Benchmark for ErRu2Si2 (I4/mmm)

Lattice constant c. Calculations give 9.492 Å with DFT (PBEsol). Experiment gives 9.813 Å (diffraction).

Lattice constant a. Calculations give 4.137 Å with DFT (PBEsol). Experiment gives 4.026 Å (diffraction).

Volume. Calculations give 16.29 Å³/atom with r2SCAN meta-GGA, 16.24 Å³/atom with DFT (PBEsol) and 16.53 Å³/atom with CHGNet 0.3.0 (machine-learned potential). Measurements give 15.91 Å³/atom (diffraction).